Computed values

When monoclinic Sc-Hf-Pd-Pt compound Sc2Hf2Pd9Pt3 (Cm) is calculated with DFT-PBEsol, the density of states within about 0.4 eV of the Fermi energy is 0.484 states/eV per atom and the total-energy difference E − E(ordered I4/mmm) is 1.560 meV per atom.
When Cs2YBiS4 (P2/m) is calculated with DFT (r2SCAN), the mh* (harmonic average over directions) is 0.534 m0, the VRH shear modulus G is 25.12 GPa, the VRH Young's modulus is 63.11 GPa, the VRH Poisson's ratio is 0.256 and the speed of sound (longitudinal, polycrystalline) is 4.001 km/s.
When Ga2AlN2P (P3m1) (at 15 GPa) is calculated with M06-SX, the calculated energy gap is 0.00 eV.
We ran MS-B86bl on monoclinic Ru-Fe-Ni-Al compound Ru4Fe2NiAl7 (C2/m) (remark: doubtful: it includes the strain energy of another functional's geometry) and found that its formation energy from the elements is -0.62 eV atom⁻¹.
When rhombohedral KB2SbO6 (R-3) is calculated with hybrid DFT (HSE06), the calculated Eg (direct) is 6.045 eV, the VRH shear modulus G is 38.57 GPa, the VRH Young's modulus is 96.02 GPa, the second-order elastic constant C11 is 200.7 GPa, the second-order elastic constant C12 is 32.93 GPa and the second-order elastic constant C13 is 34.10 GPa.
When tetragonal barium lead molybdenum oxide Ba2PbMoO6 (I4/m) is calculated with CHGNet 0.3.0+D3(BJ) (machine-learned potential) (remark: without LO-TO splitting), the maximum zone-center phonon frequency (no LO-TO splitting) is 775 cm^-1.
We ran optB88-vdW on monoclinic ordered Ta1.5Nb0.5O5 (Cm) (at a pressure of 4 GPa) (remark: doubtful) and found that its mh* (harmonic average over directions) is 2.132 m0.
When monoclinic TiSnS2Se2 (C2/m) is calculated with r²SCAN-L, the density of states within about 0.2 eV of the Fermi energy is 0.201 states/eV per atom.
When monoclinic lead tin mercury sulfide Pb2Sn2HgS5 (Cm) is calculated with DFT (r2SCAN), the cell volume per atom is 25.9 Å³/atom.
When TaV3Cu4 (Pmm2) is calculated with DFT-PBEsol, the cell volume per atom is 12.9 Å³/atom.
When P3-type NaVS2 (+2% [11-20] uniaxial strain) is calculated with DFT-PBEsol (remark: not the ground state), the cell volume per atom is 17.7 Å³/atom. In the lab, unstrained NaVS2 (R3m) shows a volume of 16.98 Å³/atom (diffraction).
When cubic cobalt copper selenide Co4CuSe8 (F-43m) (+2.4% [001] uniaxial strain) is calculated with DFT (r2SCAN), the density of states within about 0.4 eV of the Fermi energy is 0.516 states/eV per atom, the strain-induced change in total energy is 1.894 meV per atom and the uniaxial stress (+ tensile, − compressive) is 1.512 GPa.
When rhombohedral lanthanum aluminum sulfide LaAlS3 (R-3c) is calculated with DFT (r2SCAN) (remark: doubtful: the cell is unstable against strain in DFT), the second-order elastic constant C11 is 137.2 GPa, the second-order elastic constant C12 is 86.67 GPa, the second-order elastic constant C13 is 54.24 GPa, the second-order elastic constant C33 is 132.7 GPa and the second-order elastic constant C44 is -14.68 GPa.
When Cr2S2ClI (Pmm2) is calculated with TM, the magnetization M is 1.00 μB per atom.
We ran PBEsol+DMFT on orthorhombic Mn-Fe-Cd compound MnFeCd (Pnma) (in the unit cell of MnFeGa) and found that its maximum dynamically screened moment of a d shell in the paramagnetic state is 2.313 μB and its max. instantaneous d moment is 2.854 μB.
We ran DFT-PBEsol on orthorhombic Mg-Ir-Pb compound MgIr2Pb2 (Pmmn) and found that its cell volume per atom is 20.1 Å³/atom.